With r2SCAN meta-GGA, we obtain for V₆CO₂ (#162) a volume of 10.6 Å³/atom.

Calculations on Zn₃S₂Se (#186) (at p = 2 GPa) with optB86b-vdW yield a volume of 20.3 Å³/atom.

Calculations on TiCa₂Se₄ (#65) with DFT (PBEsol) yield a volume of 26.5 Å³/atom.

With DFT (PBEsol), we obtain for anti-ReO3 Cu₃N a volume of 13.3 Å³/atom. Experimentally, it has a volume of 13.87 Å³/atom (diffraction).

With DFT (PBEsol), we obtain for paraelectric NbLiO₃ (#167) a volume of 10.6 Å³/atom. When it is measured, the volume is 10.29 Å³/atom (diffraction).

With DFT (PBEsol), we obtain for Pb₃Mg₂Se₃S₂ (#44) (uniaxial strain ε = -1.5% along [100]) a volume of 24.2 Å³/atom.

With DFT (PBEsol), we obtain for TaW4 (I4/m) a volume of 16.0 Å³/atom.

Calculations on SnZrS₄ (#115) with HSE06 hybrid DFT yield a volume of 23.7 Å³/atom.